DFT results

the K3ZnH5 (100) surface (space group I4/mcm) was studied in r²SCAN, where its valence band maximum below the vacuum level equals 3.8 eV.
Within r2SCAN+rVV10, the Zn2InNbN4 (010) surface (space group Pmn2_1) is found to have a valence band maximum below the vacuum level of 5.8 eV.
the MgSc2SnO6 (0001) surface (space group R-3) was studied in r²SCAN, where its valence band maximum below the vacuum level equals 5.4 eV.
The (100) surface of PdS2O7 (palladium(II) disulfate) (space group Cmcm) was studied in r2SCAN+rVV10, where its valence band maximum below the vacuum level equals 7.2 eV.
Within r²SCAN, the (10-10) surface of K3VO4 (potassium orthovanadate) (space group P6_3) is found to have a valence band maximum below the vacuum level of 4.3 eV.
Within r2SCAN+rVV10, the CaAc2ZrTe6 (11-2) surface (space group P2_1/c) is found to have a valence band maximum below the vacuum level of 5.1 eV.
the MgGe3O7 (010) surface (space group P-1) was studied in r²SCAN, where its valence band maximum below the vacuum level equals 7.9 eV.
the Ag2MgSnO4 (001) surface (space group C2/c) was studied in r2SCAN+rVV10, where its valence band maximum below the vacuum level equals 5.5 eV.
Within r²SCAN, the Li6MgO4 (110) surface (space group Fd-3m) is found to have a valence band maximum below the vacuum level of 4.7 eV.
Within r²SCAN, the (310) surface of Mg4GeS2 (space group Fd-3m) is found to have a valence band maximum below the vacuum level of 4.5 eV.
Within r²SCAN, the (110) surface of β-HfMo2O8 (space group C2/c) is found to have a valence band maximum below the vacuum level of 9.2 eV.
The (0001) surface of LuF3 (lutetium fluoride) (space group P-3c1) was studied in r²SCAN, where its valence band maximum below the vacuum level equals 9.2 eV.
Within r2SCAN+U+rVV10, the (01-12) surface of NiSiF6 (nickel hexafluorosilicate) (space group R-3) is found to have a valence band maximum below the vacuum level of 9.8 eV.
the GaAlSiO5 (010) surface (space group Pnma) was studied in r²SCAN, where its valence band maximum below the vacuum level equals 8.3 eV.
the In2(CN2)3 (110) surface (space group C2/m) was studied in r2SCAN+rVV10, where its valence band maximum below the vacuum level equals 6.7 eV.
In experiments on GeSe (orthorhombic (GeS-type, Pnma)), the ionisation energy is 5.47 eV (photoemission). Within r2SCAN+D4, the (110) surface of GeSe (germanium selenide) (space group Pnnm) is found to have a valence band maximum below the vacuum level of 4.6 eV.